Simulation summary

Crystal, Space group, System, expt., Theory, Remark, Result
La2MgNi2, P4/mbm, +1% biaxial strain in the (001) plane, -, PBEsol, -, volume 21.8 Å³ per atom
AsNb4P3, C2, +2% uniaxial strain along [010], -, PET-OMAD-S (machine-learned potential), -, "energy relative to the unstrained cell 3.018 meV/atom; uniaxial stress, positive in tension 3.003 GPa"
K2SnTe3, Cmce, "-2.25% biaxial strain in the (010) plane, other dimensions held", -, PBE, -, mean distance to the nearest neighbour 3.037 Å; shortest distance from Sn to its first shell of neighbours 2.768 Å; longest distance from Sn to its first shell of neighbours 2.859 Å
Hf2O8TiZr, C2/m, -0.75% biaxial strain in the (001) plane, -, PBE, -, "energy relative to the unstrained cell 1.413 meV/atom; mean in-plane stress, positive in tension -2.289 GPa"
Zn4SbB3O10, Cm, +2% uniaxial strain along [100], -, PBE, -, "energy relative to the unstrained cell 1.852 meV/atom; uniaxial stress, positive in tension 2.646 GPa"
GeBiGaTe4, R3m, -, -, LDA, -, density of states within about 0.2 eV of the Fermi level 0.276 states/eV per atom
O6PbSrTi2, P4/mmm, at 5 GPa, -, revPBE, -, hole mass (harmonic mean over directions) 0.508 m_e
NiMo, P-6m2, -, -, EAM (force field), -, lowest optical phonon at the zone centre (negative if imaginary) 90.61 cm⁻¹
BAl2N3, P63mc, -, -, SevenNet-l3i5 (machine-learned potential), -, volume 9.1 Å³ per atom
alpha-GeTe, R3m, -, band gap = 0.6 eV (distorted rock salt), mBJ, -, calculated band gap 0.69 eV
sulvanite-type Cu3TaTe4, -, -, -, r2SCAN+rVV10, -, bulk modulus 38 GPa
antifluorite Li2Se, Fm-3m, "+1.5% biaxial strain in the (110) plane, other dimensions held", -, PBEsol, -, "energy relative to the unstrained cell 2.049 meV/atom; mean in-plane stress, positive in tension 1.246 GPa"
Ba3Nb2SnO9, Cmmm, -, -, SevenNet-l3i5 (machine-learned potential), -, lowest optical phonon at the zone centre (negative if imaginary) 72.22 cm⁻¹
As3Ga7P4, R3m, -, -, PBE, -, lattice constant a 3.966 Å; lattice constant c 68.02 Å; density 4.498 g/cm³; mean distance to the nearest neighbour 2.406 Å
Ta2O5, Cmmm, +3% uniaxial strain along [100], unstrained Ta2O5 (phase not stated): density = 8.2 g/cm³ (given as specific gravity), PBE, -, lattice constant a 3.987 Å; lattice constant b 12.95 Å; lattice constant c 3.886 Å; density 7.312 g/cm³; mean distance to the nearest neighbour 1.961 Å; shortest distance from O to its first shell of neighbours 1.916 Å
Cu2O6P2Sr, I4/mcm, -, -, PBEsol+D3(BJ), -, calculated band gap 0.00 eV
CHf2Si, Pmmn, -, -, PET-OMat-S (machine-learned potential), -, lowest optical phonon at the zone centre (negative if imaginary) -31.22 cm⁻¹
Mn2S4Sn, Cmmm, "+2.4% biaxial strain in the (001) plane, other dimensions held", -, PBEsol, doubtful, density of states within about 0.2 eV of the Fermi level 0.062 states/eV per atom
InLa2O6Sc, P21/c, +1.2% biaxial strain in the (001) plane, -, PBEsol, -, longest distance from In to its first shell of neighbours 2.201 Å; strain normal to the (001) plane -1.121 %
BiMg3, Pm-3m, -, -, r2SCAN, doubtful, transverse speed of sound in a polycrystal 1.420 km/s; elastic Debye temperature 166.1 K
BN, F-43m, -, "Poisson's ratio = 0.12 (single crystal, dense-aggregate value from single-crystal elastic constants), Vickers hardness = 5000 kgf/mm² (cubic), longitudinal speed of sound = 16365 m/s, or 16.365 km/s (cubic, polycrystal, sintered single-phase compact), transverse speed of sound = 11200 m/s (zinc blende, orientational average, inelastic X-ray scattering), Debye temperature = 1700 K (zincblende, derived from infrared spectrum, infrared spectroscopy)", PBE+D3, -, Poisson's ratio (Hill average) 0.117; Vickers hardness (empirical estimate) 58.84 GPa; longitudinal speed of sound in a polycrystal 16.06 km/s; transverse speed of sound in a polycrystal 10.57 km/s; elastic Debye temperature 1906 K
Ge2SiN4, Cc, +1.5% biaxial strain in the (001) plane, -, PBEsol, doubtful, energy relative to the unstrained cell 6.579 meV/atom
Ca5CdO6, Cm, +0.75% uniaxial strain along [100], -, PBEsol, -, mean electron mass 0.42 electron masses
Al2GaLuO6, R3, -, -, PBE+D3(BJ), -, volume 10.1 Å³ per atom
Cl2Cu, P-3m1, -, Cl2Cu (C2/m): formation enthalpy = -220.1 kJ/mol (298 K), PBE+D3(BJ), -, energy of formation -0.50 eV per atom
B3GaP4, P-43m, -, -, PBE, -, lattice constant a 4.798 Å; density 3.399 g/cm³; mean distance to the nearest neighbour 2.057 Å
Ag2CuSn, Pmn21, -1% biaxial strain in the (001) plane, -, r2SCAN, -, "density of states within about 0.2 eV of the Fermi level 0.255 states/eV per atom; energy relative to the unstrained cell 1.283 meV/atom; mean in-plane stress, positive in tension -1.126 GPa"
Ni7Si4, P-6m2, +1% biaxial strain in the (0001) plane, -, PBEsol, -, lattice constant a 3.860 Å; lattice constant c 9.641 Å; density 6.985 g/cm³; mean distance to the nearest neighbour 2.296 Å; shortest distance from Si to its first shell of neighbours 2.228 Å; longest distance from Si to its first shell of neighbours 2.541 Å
ThCr2Si2-type Co2ScSi2, -, -, -, PBE, -, density 5.322 g/cm³; mean distance to the nearest neighbour 2.377 Å; lattice constant a 3.772 Å; lattice constant c 9.607 Å; mean distance from the Sc site to its 16 nearest neighbours 2.987 Å
O8P2Te, C2/m, -, -, HSE06@PBE, -, calculated band gap 2.75 eV
HfO4Ti, P21/m, -, -, GLLB-SC, doubtful, mean electron mass 3.33 electron masses
NaYAsBr, R3m, -1% biaxial strain in the (0001) plane, -, PET-OMAD-S (machine-learned potential), -, volume 26.1 Å³ per atom